formula  space group  case  theory  remark  theoretical smallest direct gap [eV]  measured
Al₄P₂AsSb(010) surface  #8  8.1-Å-thick slab  PBE  -  1.310  -
HgTe  -  film, in (110) orientation,, t ≈ 7 Å, outermost Te atoms replaced with Se  LDA  -  0.480  -
AuLaO₂(112̄0) surface  #166  7.8-Å-thick slab  HSE03  -  3.445  -
AgPS₃(110) surface  #12  22.6-Å-thick slab  PBE+D3  -  1.537  -
AlGaInP₃(010) surface  #8  3.9-Å-thick slab  HSE06@PBE  -  2.845  -
GaInN₂  -  film, in (112̄0) orientation,, roughly 8 angstroms thick, using the ordered phase's crystallographic axes  PBE0@PBE  -  2.374  -
BiSb₃Se₃Te₃  #6  isolated sheet, 1-layer  PBE+D3(BJ)  -  1.023  -
AlSb  F-43m  (110) surface, 6.6 Å film  PBE  doubtful: the gap is so narrow that the bands may be crossed or inverted  0.479  bulk AlSb (F-43m): smallest direct gap = 2.3 eV
WSeS  C2/m  sheet, 1 layer  PBE  -  1.800  WSeS (alloy, P63/mmc): optical gap = 1.77 eV (1 layer, micro-photoluminescence peak)
tetragonal zircon VBiO₄  #141  -  HSE06  -  3.822  -
BiAsO4  I41/a  (001) surface, 11.9 Å film  PBE  -  2.618  -
matlockite-type CaHBr  -  isolated sheet, 3 layers thick  r²SCAN+D4  -  4.592  -
Zn₂SSe(112̄0) surface  #156  5.8-Å-thick slab  PBEsol  -  2.547  -
Sb₂O₃(001) surface  #56  10.8-Å-thick slab  HSE06  -  3.059  bulk Sb2O3 (orthorhombic, Pccn): optical gap = 3.3 eV
Al₃P₂As(010) surface  #44  11.7-Å-thick slab  HSE06@PBE  -  2.326  -
diamond (C)  -  (111) slab, film thickness: 10.3 Å, termination: H  PBEsol  -  2.816  bulk C (diamond, Fd-3m): smallest direct gap = 7.02 eV (single crystal, 295 K, reflectance)
Ca₂F₃Cl(112̄0) surface  #160  7.8-Å-thick slab  HSE06@PBE  -  6.505  -
NbYO₄(001) surface  #13  5.3-Å-thick slab  PBE0@PBE  -  6.792  bulk NbYO4 (C2/c): band gap = 4.4 eV (transmittance)
SiO₂(110) surface  #82  6.3-Å-thick slab  HSE06@PBE  -  5.272  bulk SiO2 (P42/mnm): optical gap = 8.75 eV (single crystal, 290 K, optical absorption threshold)
Al₂GaP₃(010) surface  #44  17.4-Å-thick slab  GLLB-SC  -  2.720  -
ZnCdSb₄(110) surface  #22  4.6-Å-thick slab  LDA  -  0.235  -
beta-Si3N4  P63/m  (0001) surface, 4.3 Å film  LDA  -  1.351  bulk Si3N4 (Fd-3m): band gap = 5.05 eV
Al₅P₃N₂(112̄0) surface  #160  3.6-Å-thick slab  r²SCAN  -  2.377  -
SnTiS₄  -  film, in (110) orientation,, around 8 Å in thickness, indices relative to the ordered structure's axes, outermost S exchanged for Te  HSE06  -  0.772  -